Simulation summary

crystal  symmetry  system  experiment  method  result
BaSnP2O8  #12  -  optical gap = 3.65 eV (UV absorption edge, UV-Vis absorption)  PBE  computed direct band gap 3.771 eV
KLaHf2O6  P4/mmm  at 3 GPa  -  r²SCAN+D3(BJ)-ATM  atomic volume 13.5 Å^3/atom
Ag2Te  #64  -  Ag2Te (P21/c): volume = 22.61 Å³/atom (diffraction)  r²SCAN  atomic volume 23.9 Å^3/atom
Sn2GeSi  #115  -  -  LDA  softest optical mode frequency at q = 0 (negative if unstable) 62.81 cm^-1
AlTaO4  #115  at 4.5 GPa  -  HSE06@PBE  computed direct band gap 5.092 eV
WMoO6  #4  -1% biaxial strain in the (001) plane  -  PBE  energy difference ΔE with respect to the unstrained lattice 1.275 meV per atom; half-trace of the in-plane stress tensor (compression negative) 0.545 GPa
GeSe  #194  -  GeSe (Pnma): density = 5.6 g/cm³  rev-vdW-DF2  density 5.486 g cm⁻³; nearest-neighbor distance averaged over all atoms 2.846 Å; lattice parameter a 3.906 Å; unit-cell parameter c 6.947 Å; shortest Ge–X distance (X any atom) 2.846 Å
Li2BaSrH6  P4/mmm  -  -  HSE06@PBE  computed bandgap 2.98 eV
Ge5Si3  #8  +1% biaxial strain in the (001) plane  -  r²SCAN  d_max from Si to its first coordination shell 2.424 Å; relative change in the (001) interplanar spacing -0.575 %
InGaPSb  #25  -  -  PET-OMAD-S (machine-learned potential)  atomic volume 26.8 Å^3/atom
CuC2N2Se2  #2  on the lattice of CuC2N2S2  -  PBE+D3(BJ)  magnetic moment 0.13 μB per atom
TiYSc2O6  R32  at 10 GPa  -  PBE  maximum site-projected spin moment 0.861 Bohr magnetons